Calculated properties

[PBEsol] BaBi2O6 (P-31m): V/N = 17.3 Å3/atom
[HSE06] CaWO4 (I41/amd): V/N = 15.2 Å3/atom [measured: CaWO4 (I41/a): volume 13.02 Å³/atom (298 K, diffraction)]
[LDA] Ir2CuPd (F222): V/N = 13.2 Å3/atom
[HSE06] YNiAl2 (Cmcm): V/N = 17.7 Å3/atom
[PBEsol] Cu2Al3 (P-3m1): V/N = 14.5 Å3/atom
[r2SCAN] CaScPt2Al (I-4m2): V/N = 20.4 Å3/atom
[r2SCAN] RbScF2Cl2 (P4/mmm): V/N = 23.3 Å3/atom
[r2SCAN] Pd3Pt2Ag3 (Amm2): V/N = 15.7 Å3/atom
[PET-MAD-S 1.6 (machine-learned potential)] Nb2Ru4LiIn (P4/mmm): V/N = 15.1 Å3/atom
[PBEsol] MgYPd5P2 (P4/mmm): V/N = 15.5 Å3/atom
[r2SCAN] IrPdCoNiSi2 (Pmm2): V/N = 12.3 Å3/atom
[PBEsol] CaAl2Si2-type BaMg2As2: V/N = 26.4 Å3/atom